First-principles data

| compound | symmetry | measured | method | calculated energy gap [eV] |
|---|---|---|---|---|
| C12H9AgN4O3 | P-1, #2 | - | HSE06 | 3.48 |
| Suzuki-type Na$_{6}$FeCl$_{8}$ | - | - | HSE06 | 3.96 |
| CuScSe$_{2}$ | C2/m | - | HSE06 | 1.54 |
| Ba$_{2}$SrCu$_{2}$HgO$_{6}$ | P4/mmm | - | HSE06 | 1.64 |
| BaCaCrF$_{7}$ | P2$_{1}$/c | - | HSE06 | 5.79 |
| CaNiSi | P2$_{1}$/c | - | HSE06 | 0.00 |
| C4H4O6Pb | P212121 | - | HSE06 | 5.31 |
| kalsilite (KAlSiO4) | P63 | - | HSE06 | 6.35 |
| BaYMn4P4 | P4/mmm | - | r²SCAN | 0.00 |
| α-alane (aluminum hydride) | - | optical gap 3.72 eV (powder, UV-vis diffuse reflectance absorption edge) | HSE06 | 3.46 |
| B$_{6}$C | R$\bar{3}$m | - | r²SCAN | 0.00 |
| LaCoZn$_{2}$ | Cmcm | - | r²SCAN | 0.00 |
| LaHfCuAs$_{3}$ | P2$_{1}$/m | - | r²SCAN | 0.00 |
| TaMo$_{2}$O$_{8}$ | Cm | - | GW (G₀W₀@r2SCAN) | 1.89 |
| Na$_{3}$Cd$_{2}$Cl$_{7}$ | Cmc2$_{1}$ | - | HSE06 | 4.56 |
| RbBe2B2O4(BO3) | Pmn21 | - | HSE06 | 6.66 |
| Ba$_{2}$LuWO$_{6}$ | R$\bar{3}$m | - | HSE06 | 0.82 |
| Na3Sn2TaSe6 | C2/m | - | HSE06 | 0.59 |
| Cu2FeF6 | P21/c | - | r2SCAN+U | 0.67 |
| CaPb$_{2}$P$_{2}$ | P6$_{3}$/mmc | - | HSE06 | 0.54 |
| AgSnSi$_{2}$Te$_{6}$ | C2/c | - | HSE06 | 0.00 |
| AgPdBr3 | P-1 | - | HSE06 | 2.28 |
| Cs$_{2}$OsCl$_{2}$F$_{4}$ | Fmmm | - | HSE06 | 1.98 |
| Na$_{3}$SbO$_{3}$ | I$\bar{4}$3m | - | HSE06 | 4.09 |